Calculated properties

Fr2CaTe2 in Ibam by PBEsol → effective mass of electrons 0.24 mₑ
Ag2BaS4Sn in I222, -2.4% [010] uniaxial strain by MACE-MPA-0 (machine-learned potential) → strain energy 1.355 meV atom⁻¹, σ_uniaxial (tensile > 0) -0.698 GPa
Ag3Rh4Ti in P4/mmm by PET-OMAD-S (machine-learned potential) → GH 75.51 GPa, E_Hill 199.7 GPa, elastic stiffness coefficient c11 266.0 GPa, elastic stiffness coefficient c12 153.1 GPa, elastic stiffness coefficient c13 150.3 GPa, elastic stiffness coefficient c33 244.9 GPa
Cl2LiO4Sb3 in Amm2, (100) in-plane biaxial strain of +2% by PBEsol → lowest zone-center optical phonon frequency (negative if imaginary) 73.33 cm⁻¹
Ag2GaSr in R-3m, -1.6% [1-100] uniaxial strain by SevenNet-0 (machine-learned potential) → V/N 25 Å³/atom
ClLi2O6Sc in R-3 by optB88-vdW → V/N 9 Å³/atom
CaMg6Sc in P-6m2 by PBEsol (remark: without LO-TO splitting) → highest Γ-point phonon frequency 254 cm⁻¹
As2CSc2Y2 in I4/mmm by PBEsol → enthalpy of formation -1.1 eV per atom
BeCdO2 in I-42d, at 6 gigapascals by QSGW → calculated lowest direct bandgap 4.241 eV
CuCrO2 in Cmcm, at 6 GPa by AM05+U → largest on-site spin moment 2.912 μ_B [measured: CuCrO2 (R-3m): ordered moment 2.8 μB (for Cr, give or take 0.2, the largest moment of an elliptical helix, at 5 K, by neutron diffraction, on a single crystal)]
CsKMgSe2 in I-4m2 by vdW-DF3-opt2 → effective mass of electrons 0.23 mₑ
LiO in P-62m by r2SCAN → lowest zone-center optical phonon frequency (negative if imaginary) 106.7 cm⁻¹, lattice thermal conductivity at 300 K, averaged over x, y and z 7.940 W/(m·K), κL (⊥ c, 300 K) 6.803 W/(m·K), κph ∥ c at 300 K 10.21 W/(m·K), isotropic average of the lattice thermal conductivity tensor at 300 K in the absence of isotopic disorder 7.976 W/(m·K)
CsTl2InCl6 in R3 by LDA → lowest zone-center optical phonon frequency (negative if imaginary) 32.18 cm⁻¹
Al3Mn2Os in P4/mmm by MACE-MPA-0 (machine-learned potential) (remark: without LO-TO splitting) → highest Γ-point phonon frequency 365 cm⁻¹
GeRu4Si3 in R3, at 4 gigapascals by PBEsol → V/N 13 Å³/atom
C6H4ClNO2 in P1 by HSE06+D3(BJ) → lowest zone-center optical phonon frequency (negative if imaginary) 60.91 cm⁻¹